DFT results

GGA-PBE predicts that nickel disilicide (space group Fm-3m, No. 225) has a density of states within about 0.2 eV of the Fermi level of 0.298 states/eV per atom and a mean Fermi velocity of 6.977 10⁵ m/s.
revPBE gives BaSr2Co3O6 (space group C2, No. 5) a formation energy of -1.56 eV per atom.
PET-OMat-S (machine-learned potential) predicts that WReO6 (space group P4/mmm, No. 123) (at 8 gigapascals) has a volume of 13.6 Å³ per atom.
When CdO (Fm-3m) is measured, the bulk modulus is 150 GPa (powder, high-pressure X-ray diffraction). MACE-MPA-0 (machine-learned potential) gives wurtzite CdO (space group P63mc) a bulk modulus of 91 GPa.
Measurements on AgGaSe2 (I-42d) find a = 5.985, c = 10.9 Å (chalcopyrite, 298 K) and a density of 5.84 g/cm³ (chalcopyrite, X-ray). GGA-PBEsol gives chalcopyrite silver gallium selenide a lattice constant a of 5.916 Å, a lattice constant c of 11.10 Å, a density of 5.735 g/cm³, a mean distance to the nearest neighbour of 2.469 Å, a shortest distance from Ga to its first shell of neighbours of 2.426 Å and a longest distance from Ga to its first shell of neighbours of 2.426 Å.
r²SCAN+rVV10 predicts that Pr3InO (space group Pm-3m, No. 221) has a calculated band gap of 0.00 eV.
BLYP predicts that HfTi3 (space group P4/mmm, No. 123) has a density of states within about 0.2 eV of the Fermi level of 1.882 states/eV per atom.
r²SCAN predicts that Si5C7 (space group Amm2) (remark: doubtful: it includes the strain energy of another functional's geometry) has a formation energy of 0.65 eV per atom.
PBE+D3(BJ) predicts that SnReS3Se (space group P3m1, No. 156) (ε_[0001] = -1.2%, uniaxial) has a volume of 20.0 Å³ per atom.
r²SCAN gives CrFe4B2Si (space group I4/mcm) a density of states within about 0.4 eV of the Fermi level of 0.611 states/eV per atom, a spin polarisation near the Fermi level of -7.51 % and a largest spin moment on one atom of 2.013 μB.
PBE+D3(BJ) gives LaSbN2I2 (space group Pmm2, No. 25) a lattice constant a of 3.846 Å, a lattice constant b of 4.182 Å, a lattice constant c of 9.936 Å, a density of 5.636 g/cm³, a mean distance to the nearest neighbour of 2.518 Å and a shortest distance from Sb to its first shell of neighbours of 2.150 Å.
GGA-PBEsol gives Li4SnO4 (space group I4/m, No. 87) (remark: doubtful) a hole mass (harmonic mean over directions) of 4.870 m_e.